InGaTe2 [No. 23]; DFT-PBE; lattice constant a 7.010 Å; lattice constant b 8.396 Å; lattice constant c 8.492 Å; density 5.844 g/cm³; mean distance to the nearest neighbour 2.912 Å; shortest distance from Te to its first shell of neighbours 2.693 Å
Mn2Fe3Pt4Ni3 [No. 38], +3% [001] uniaxial strain; DFT-PBE; lattice constant a 3.624 Å; lattice constant b 16.16 Å; lattice constant c 5.532 Å; density 12.65 g/cm³; mean distance to the nearest neighbour 2.614 Å; shortest distance from Pt to its first shell of neighbours 2.622 Å
LaIrSi3 [No. 107], -2.25% isotropic strain within the (110) plane; DFT-r2SCAN; lattice constant a 4.282 Å; lattice constant c 9.646 Å; density 7.807 g/cm³; mean distance to the nearest neighbour 2.514 Å; shortest distance from Si to its first shell of neighbours 2.357 Å; longest distance from Si to its first shell of neighbours 2.570 Å; vs experiment: unstrained LaIrSi3 (BaNiSn3 type, I4mm): a = 4.278, c = 9.831 Å (powder x-ray diffraction)
La2WMoN6 [Pmm2], at 2.5 GPa; DFT-PBE; lattice constant a 3.921 Å; lattice constant b 7.844 Å; lattice constant c 4.326 Å; density 8.008 g/cm³; mean distance to the nearest neighbour 2.026 Å; shortest distance from Mo to its first shell of neighbours 1.776 Å
NbCrSi [P-62m]; DFT-PBE; lattice constant a 6.641 Å; lattice constant c 3.315 Å; density 6.807 g/cm³; mean distance to the nearest neighbour 2.482 Å; shortest distance from Cr to its first shell of neighbours 2.365 Å; longest distance from Cr to its first shell of neighbours 2.922 Å; vs experiment: a = 6.598, c = 3.359 Å (Fe2P type, X-ray diffraction), density 6.6 g/cm³ (Fe2P type, direct density measurement)
Ba2SnTiO6 [No. 38], -0.5% isotropic strain within the (001) plane; DFT-PBEsol; lattice constant a 8.008 Å; lattice constant b 5.752 Å; lattice constant c 5.824 Å; density 6.652 g/cm³; mean distance to the nearest neighbour 2.117 Å; shortest distance from Ti to its first shell of neighbours 1.853 Å
Zn2Cr2Ta2O9 [C2]; PBE+U; lattice constant a 9.205 Å; lattice constant b 5.280 Å; lattice constant c 14.58 Å; β of the conventional cell 90.40 °
hexagonal MnNiGe, -2% isotropic strain within the (0001) plane; DFT-PBE; lattice constant a 4.003 Å; lattice constant c 5.319 Å; density 8.381 g/cm³; mean distance to the nearest neighbour 2.427 Å; shortest distance from Ge to its first shell of neighbours 2.311 Å; longest distance from Ge to its first shell of neighbours 2.666 Å; vs experiment: unstrained MnNiGe (MnNiGe type, hexagonal, P63/mmc): a = 4.066, c = 5.391 Å
GeSi3C3Sn [No. 156]; rev-vdW-DF2; lattice constant a 3.092 Å; lattice constant c 13.79 Å; density 4.530 g/cm³; mean distance to the nearest neighbour 2.010 Å
B4N3P [No. 8], -0.75% isotropic strain within the (001) plane; DFT-PBEsol; lattice constant a 10.14 Å; lattice constant b 2.684 Å; lattice constant c 4.752 Å; density 3.356 g/cm³; mean distance to the nearest neighbour 1.618 Å; shortest distance from P to its first shell of neighbours 1.794 Å
Ge2MoCrTe6, 2D form; DFT-PBE; lattice constant a 6.979 Å; mean distance to the nearest neighbour 2.628 Å; height between the outermost atoms 3.495 Å; shortest distance from Ge to its first shell of neighbours 2.417 Å; longest distance from Ge to its first shell of neighbours 2.635 Å
LuNbSe6 [No. 6], pressure: 2 GPa; PBE+D3(BJ); lattice constant a 5.240 Å; lattice constant b 3.530 Å; lattice constant c 9.289 Å; density 7.208 g/cm³; mean distance to the nearest neighbour 2.594 Å; shortest distance from Se to its first shell of neighbours 2.431 Å
InGaScAlO6 [No. 8], +1.5% [010] uniaxial strain; DFT-PBEsol; lattice constant a 11.71 Å; lattice constant b 3.148 Å; lattice constant c 6.450 Å; density 5.145 g/cm³; mean distance to the nearest neighbour 1.922 Å; shortest distance from O to its first shell of neighbours 1.808 Å
Hf4AuCu [No. 12], -1% isotropic strain within the (001) plane; DFT-PBE; lattice constant a 11.76 Å; lattice constant b 3.187 Å; lattice constant c 6.494 Å; density 13.81 g/cm³; mean distance to the nearest neighbour 2.886 Å; shortest distance from Cu to its first shell of neighbours 2.864 Å
MgCdZn2O4 [No. 156], P3m1-type order, 40% pairs of dissimilar atoms; DFT-PBEsol; lattice constant a 3.316 Å; lattice constant c 10.82 Å; density 5.343 g/cm³; mean distance to the nearest neighbour 1.991 Å
CoPtAl2 [No. 123], pressure: 6 GPa; DFT-PBEsol; lattice constant a 2.937 Å; lattice constant c 5.781 Å; density 10.25 g/cm³; mean distance to the nearest neighbour 2.496 Å; mean distance from the Pt site to its 8 nearest neighbours 2.604 Å
Ga2Al4As3Sb3 [Cm], +0.75% biaxial strain in the (100) plane; DFT-PBEsol; lattice constant a 18.01 Å; lattice constant b 4.218 Å; lattice constant c 8.448 Å; density 4.456 g/cm³; mean distance to the nearest neighbour 2.513 Å; shortest distance from Sb to its first shell of neighbours 2.611 Å
NaLi6Sc [No. 166]; DFT-PBEsol; lattice constant a 4.978 Å; lattice constant c 24.54 Å; density 1.036 g/cm³; mean distance to the nearest neighbour 2.973 Å
ScInGa2O6 [No. 146]; DFT-r2SCAN; lattice constant a 5.224 Å; lattice constant c 13.81 Å; density 6.032 g/cm³; mean distance to the nearest neighbour 1.973 Å; shortest distance from In to its first shell of neighbours 2.114 Å; longest distance from In to its first shell of neighbours 2.252 Å
ZrHfGe2Si2 [No. 5]; DFT-PBEsol; lattice constant a 5.110 Å; lattice constant b 8.710 Å; lattice constant c 5.174 Å; density 7.812 g/cm³; mean distance to the nearest neighbour 2.670 Å; β of the conventional cell 119.6 °
HfNi2Si2 [No. 139], pressure: 9 GPa; DFT-PBE; lattice constant a 3.686 Å; lattice constant c 9.585 Å; density 8.978 g/cm³; mean distance to the nearest neighbour 2.356 Å; shortest distance from Ni to its first shell of neighbours 2.235 Å; longest distance from Ni to its first shell of neighbours 2.235 Å
Rb2WO4 [C2/m], +2.25% biaxial strain in the (001) plane; DFT-PBEsol; lattice constant a 13.05 Å; lattice constant b 6.390 Å; lattice constant c 7.810 Å; density 4.789 g/cm³; mean distance to the nearest neighbour 2.073 Å; shortest distance from O to its first shell of neighbours 1.785 Å; vs experiment: Rb2WO4 (C2/m): a = 12.834, b = 6.283, c = 7.851 Å (290 K, neutron powder diffraction, on the paper's own axes)
infinite-layer CaCuO2, +2.4% isotropic strain within the (001) plane; DFT (LDA); lattice constant a 3.877 Å; lattice constant c 3.070 Å; density 4.882 g/cm³; mean distance to the nearest neighbour 2.072 Å; shortest distance from Ca to its first shell of neighbours 2.472 Å; longest distance from Ca to its first shell of neighbours 2.472 Å; vs experiment: unstrained CaCuO2 (P4/mmm): a = 3.853, c = 3.177 Å (powder)
MnAs [No. 62]; DFT-PBEsol; lattice constant a 5.405 Å; lattice constant b 3.365 Å; lattice constant c 5.962 Å; density 7.954 g/cm³; mean distance to the nearest neighbour 2.331 Å; vs experiment: MnAs (phase not stated): density 6.18 g/cm³ (hexagonal)